Task: estimate the HSE result for ordered Y2Mg0.5Zn0.5 in P4/mmm.
Answer: lowest optical phonon at the zone centre (negative if imaginary) 67.03 cm⁻¹

Q: What does HSE give for Ta5Si in R-3m?
A: The calculated band gap is 0.00 eV.

Q: What does MACE-MPA-0 (machine-learned potential) give for ordered AlP0.5Sb0.5 in R3m (+2.25% [0001] uniaxial strain, lateral dimensions fixed)?
A: The energy relative to the unstrained cell is 4.797 meV/atom and the uniaxial stress, positive in tension is 2.676 GPa.

Q: What does HSE give for CsLiCdO2 in P3m1?
A: The calculated band gap is 2.74 eV.

Task: estimate the r²SCAN result for Sr2CdSb2 in Cmc2_1.
Answer: highest zone-centre vibration of the computed cell 152.9 cm⁻¹

Task: estimate the BEEF-vdW result for vanadium ditelluride (VTe2) in P-3m1 (remark: doubtful: it relaxed to a cell whose proportions differ from the given one's by over 8%).
Answer: density of states within about 0.2 eV of the Fermi level 0.818 states/eV per atom, mean Fermi velocity 1.696 10⁵ m/s, spin polarisation near the Fermi level 73.08 % and largest spin moment on one atom 1.353 μB

Task: estimate the PET-MAD-S 1.6 (machine-learned potential) result for Mg2Y2HgAu3 in I4mm.
Answer: volume 21.1 Å³/atom

Task: estimate the MACE-MPA-0 (machine-learned potential) result for pyrochlore Sc2Si2O7 in Fd-3m.
Answer: volume 9.4 Å³/atom
Experiment gives Sc2Si2O7 (C2/m) a volume of 11.47 Å³/atom (diffraction).